Computed values

Within DFT-PBEsol, VRuSi (F-43m) is found to have a D_calc of 6.573 g/cc, an average distance from each atom to its closest neighbor of 2.454 Å, an a-axis lattice constant of 5.667 Å and an average nearest-neighbor distance at the 8-coordinate Ru site of 2.454 Å.
hcp Cd (-4.5% biaxial strain in (0001), no Poisson relaxation) was studied in DFT-PBEsol (remark: without LO-TO splitting), where its maximum zone-center phonon frequency (no LO-TO splitting) equals 111 cm^-1.
Within DFT-PBEsol, rhombohedral Bi2Ni2TiMg (R3m) (ε_biax = +1% in the (0001) plane) is found to have a volume of 19.0 Å³ per atom.
Within DFT-r2SCAN, hexagonal In2CdGeO6 (P-6m2) (pressurized to 7.5 GPa) is found to have a volume of 12.5 Å³ per atom.
Within PBE+D3(BJ), hexagonal MoSeTe (P-6m2) (ε_biax = +1.5% in the (0001) plane) is found to have a CBM effective mass of 0.68 m0.
A 2D sheet of MoS3 was studied in DFT-PBE (remark: doubtful), where its unit cell dimension b equals 6.864 Å.
orthorhombic TaBiSr2O6 (Pmm2) (pressurized to 6 GPa) was studied in PET-OMat-S (machine-learned potential), where its volume equals 16.0 Å³ per atom.
Within DFT-r2SCAN, tetragonal Ta2SrPbO6 (P4/mmm) is found to have a volume of 13.2 Å³ per atom.
Within DFT-PBE, trigonal Cd3S2Se (P3m1) (ε_biax = -3% in the (0001) plane) is found to have a perpendicular strain ε_⊥ along the (0001) normal of 2.552 %.
Within DFT-PBEsol, Zn2SnO4 (Pbam) (+1% biaxial strain in the (001) plane, other dimensions held) (remark: doubtful) is found to have a hole conductivity effective mass (directional harmonic mean) of 4.275 m0.
cubic perovskite MnKF3 (Pm-3m) was studied in MACE-MPA-0 (machine-learned potential) (remark: not the ground state), where its volume equals 15.6 Å³ per atom. Experiment gives MnKF3 (Pm-3m) a volume of 14.70 Å³/atom (298 K, diffraction).
monoclinic Al2Ga2P3As (Pm) (ε_biax = +2.4% in the (100) plane) was studied in DFT-PBEsol (remark: doubtful), where its ε(0) equals 12.7.
Within DFT-PBEsol, trigonal ZnS (P3m1) is found to have a hole conductivity effective mass (directional harmonic mean) of 0.377 m0. Measurements on ZnS (phase not stated) find a hole mass of 0.58 m_e.
Within PBE+U, monoclinic Fe3MgGe2O8 (C2/m) is found to have an E_form of -1.99 eV/atom.
Within DFT-PBE, HfNiGe (Pnma) is found to have a volume of 15.4 Å³ per atom.
Within SevenNet-l3i5+D3(BJ) (machine-learned potential), trigonal AlInCu2O4 (P-3m1) is found to have a volume of 11.9 Å³ per atom.
hexagonal perovskite NiRbCl3 (ε_biax = -0.75% in the (0001) plane) was studied in DFT-PBE, where its volume equals 25.8 Å³ per atom. In experiments on unstrained NiRbCl3 (P63/mmc), the volume is 24.74 Å³/atom (diffraction).
zinc-blende GaAs (F-43m) (at 3 GPa) was studied in GW (G0W0@PBE), where its calculated VBM–CBM gap equals 1.56 eV. In experiments on GaAs (F-43m) at ambient pressure, the band gap is 1.43 eV (bulk).
ZrMn2 (P63/mmc) (on the lattice of TiMn2) was studied in DFT-PBEsol, where its D(E) averaged from about 0.4 eV below to about 0.4 eV above E_F equals 1.257 states/eV per atom.
Within DFT-PBEsol, quartz (SiO2) (P3221) (ε_biax = -1.5% in the (11-20) plane) is found to have a perpendicular strain ε_⊥ along the (11-20) normal of 0.351 %.
Within PBE+D3, monoclinic Si3CO8 (C2) (ε_biax = -1.5% in the (001) plane) is found to have a CBM effective mass of 0.62 m0.
monoclinic NiLiP2O7 (C2) (ε_biax = -1.6% in the (100) plane) was studied in DFT-r2SCAN, where its volume equals 9.8 Å³ per atom.
Within DFT-PBEsol, cubic InCu2Tm (Fm-3m) is found to have a calculated VBM–CBM gap of 0.00 eV.
trigonal ordered Si0.5Ge0.375Sn0.125 (P3m1) was studied in DFT-PBEsol, where its volume equals 22.5 Å³ per atom.